{"compound": "Mn3ZnC", "space_group": "Pm-3m", "system": "(110)-plane biaxial strain: -1.2%", "method": "GGA-PBEsol", "volume [Å³/atom]": 10.7}
{"compound": "HfFeNiSi2", "space_group": "I-4m2", "system": "-0.8% uniaxial strain along [001]", "method": "r2SCAN meta-GGA", "volume [Å³/atom]": 13.2}
{"compound": "vacancy-ordered double perovskite Cs2PbCl6", "space_group": "Fm-3m", "method": "MACE-MPA-0 (machine-learned potential)", "volume [Å³/atom]": 36.4, "lab value": "volume = 31.38 Å³/atom (diffraction)"}
{"compound": "ZrO2", "space_group": "Pca21", "method": "GGA-PBEsol", "volume [Å³/atom]": 11.2, "lab value": "volume = 11.28 Å³/atom (diffraction)"}
{"compound": "Ta3VW2C3", "space_group": "P3m1", "method": "PET-OMat-S (machine-learned potential)", "volume [Å³/atom]": 13.0}
{"compound": "TiMnRhPb", "space_group": "F-43m", "method": "vdW-DF3-opt2", "volume [Å³/atom]": 15.3}
{"compound": "GaAlNP", "space_group": "R3m", "system": "at 4 GPa", "method": "MACE-MPA-0 (machine-learned potential)", "volume [Å³/atom]": 15.2}
{"compound": "NbRu2", "space_group": "I4/mmm", "method": "GGA-PBEsol", "volume [Å³/atom]": 14.9}
{"compound": "Ga2At3", "space_group": "I41/amd", "system": "-1.5% biaxial strain in the (110) plane", "method": "r2SCAN meta-GGA", "volume [Å³/atom]": 37.3}
{"compound": "Zn5S4Te", "space_group": "R3m", "method": "SevenNet-0+D3(BJ) (machine-learned potential)", "volume [Å³/atom]": 21.1}
{"compound": "Sc3SiN", "space_group": "P4/mbm", "method": "MS-B86bl", "volume [Å³/atom]": 16.7}
{"compound": "chalcopyrite CuAlSe2", "space_group": "I-42d", "system": "+1.5% uniaxial strain along [110]", "method": "r2SCAN meta-GGA", "volume [Å³/atom]": 21.7, "lab value": "unstrained CuAlSe2 (I-42d): volume = 21.54 Å³/atom (diffraction)"}
{"compound": "CsMg4PAs2", "space_group": "P4/mmm", "method": "DFT-LDA", "volume [Å³/atom]": 24.7}
{"compound": "rock-salt CdS", "space_group": "Fm-3m", "method": "HSE06 hybrid DFT", "volume [Å³/atom]": 20.3, "lab value": "CdS (F-43m): volume = 24.81 Å³/atom (diffraction)"}
{"compound": "Ta2Mo2GeSi", "space_group": "P4mm", "method": "r²SCAN-L", "volume [Å³/atom]": 16.0}
{"compound": "MoCo", "space_group": "P4/mmm", "system": "(001)-plane biaxial strain: -2%", "method": "BEEF-vdW", "volume [Å³/atom]": 12.7}
{"compound": "YCuTl5", "space_group": "P4/mmm", "method": "HSEsol", "volume [Å³/atom]": 24.3}
{"compound": "GeSiC", "space_group": "P3m1", "system": "at 6 GPa", "method": "r²SCAN+SOC", "volume [Å³/atom]": 13.4}
{"compound": "PtNi2Ga", "space_group": "P4/mmm", "method": "mBEEF", "volume [Å³/atom]": 12.2}
{"compound": "Rb4IrO4", "space_group": "C2/m", "method": "GGA-PBEsol", "volume [Å³/atom]": 21.1}
{"compound": "Pb4SSe2Te", "space_group": "R3m", "method": "r2SCAN meta-GGA", "volume [Å³/atom]": 30.0}
{"compound": "infinite-layer SrCuO2", "space_group": "P4/mmm", "method": "SOGGA", "volume [Å³/atom]": 12.9}
{"compound": "GdPd2In", "space_group": "Fm-3m", "system": "(001)-plane biaxial strain: -1%", "method": "optB88-vdW+U", "volume [Å³/atom]": 19.9, "lab value": "unstrained GdPd2In (Fm-3m): volume = 19.27 Å³/atom (diffraction)"}
{"compound": "Sr3Ag2Mg2P4", "space_group": "P-3m1", "method": "r2SCAN meta-GGA", "volume [Å³/atom]": 23.4}